Computed values

Crystal, Space group, Functional, Atomic volume [Å³ per atom], experiment
KMg2InSe2S2, Fmm2, GGA-PBEsol, 26.8, -
Al3BP4, Pmm2, SevenNet-0 (machine-learned potential), 18.3, -
Sc2CoIn, P4/mmm, PET-OMat-S (machine-learned potential), 18.9, -
LaRhIn2, Cmcm, rev-vdW-DF2, 23.5, volume = 22.85 Å³/atom (diffraction)